Computed values

Formula, Space group, Case, expt., Theory, Remark, Result
AgZn2InSe4, Pm, -2.4% biaxial strain in the (001) plane, -, LDA, -, a-axis length 6.601 Å; b lattice parameter 3.950 Å; c-axis lattice parameter 7.222 Å; density 5.903 g/cm^3; average nearest-neighbor distance 2.430 Å; shortest In nearest-neighbour distance 2.489 Å
GeFe2O4, No. 227, -1.2% (110) biaxial strain, "GeFe2O4 (Fd-3m): ordered moment 3 μB (for Fe, give or take 0.1, in a non-coplanar order with six propagation vectors, by neutron diffraction, on a single crystal)", r²SCAN, -, electronic density of states near the Fermi level (within about 0.4 eV) 0.340 states/eV per atom; spin polarization P close to the Fermi level -98.59 %; max. atomic spin moment m_s 3.639 Bohr magnetons
RuPt, No. 187, P = 6 GPa, -, AM05, -, electronic density of states near the Fermi level (within about 0.2 eV) 1.314 states/eV per atom; average Fermi velocity 3.766 10⁵ m/s
sodium selenide, No. 194, -, -, GW (G0W0 from PBE), -, "calculated direct gap E_g,dir 2.267 eV"
CuHfTiP3, No. 25, -, -, PBEsol, -, density 7.080 g/cm^3; average nearest-neighbor distance 2.506 Å; a-axis length 3.411 Å; b lattice parameter 3.466 Å; c-axis lattice parameter 7.594 Å; average distance from the P site to its first coordination shell 2.559 Å
MgZn3SnO6, No. 160, -1% [1-100] uniaxial strain, -, SevenNet-l3i5 (machine-learned potential), -, V/N 12.3 Å³ per atom
Ba2CuS3, No. 174, -, -, PW91, -, electronic density of states near the Fermi level (within about 0.2 eV) 0.678 states/eV per atom; spin polarization P close to the Fermi level -35.62 %; max. atomic spin moment m_s 0.305 Bohr magnetons
WMoS2Se2, -, "two-dimensional crystal, ε_xx = +3.2%, other strain components zero, x ∥ shortest lattice vector", -, Stillinger-Weber (force field), -, energy relative to the unstrained structure 10.57 meV/atom; uniaxial stress (tension positive) 3.453 N/m
Ti4H5, No. 111, -3% (001) biaxial strain, -, PBE, -, a-axis length 4.113 Å; c-axis lattice parameter 4.711 Å; density 4.094 g/cm^3; average nearest-neighbor distance 1.871 Å; shortest Ti nearest-neighbour distance 1.862 Å; maximum first-shell Ti–neighbour separation r_max 1.903 Å
Ga3AlAs3Sb, No. 156, -, -, GFN1-xTB (tight binding), -, c44 19.11 GPa; polycrystalline Poisson's ratio ν (Hill average) 0.335; estimated Vickers hardness (empirical correlation) 3.304 GPa; isotropic aggregate V_P 4.231 km s⁻¹; transverse sound velocity v_t of the polycrystalline aggregate 2.107 km s⁻¹; elastic-constant Debye temperature T_D 242.2 K
lanthanum lutetium oxide, No. 164, -, -, MACE-MPA-0 (machine-learned potential), -, E_f -3.61 eV/atom
SnGeO2S2, Cmmm, -, -, r2SCAN+rVV10, doubtful, electronic density of states near the Fermi level (within about 0.2 eV) 0.081 states/eV per atom